Simulation summary

TiV2CN2 (P63/mmc), spin-orbit: if heavy / phonons alone in r2SCAN, at 300 K / ρ_ph(300 K): 30.39 uOhm cm / electronic mean free path ℓ at T = 300 K from r²SCAN, with any spin–orbit coupling correction included: 12.5 nm
zeta′-SnAu₅ / DFT (r2SCAN) / volume per atom: 18.4 Å³/atom; vs observed: volume 17.88 Å³/atom (diffraction)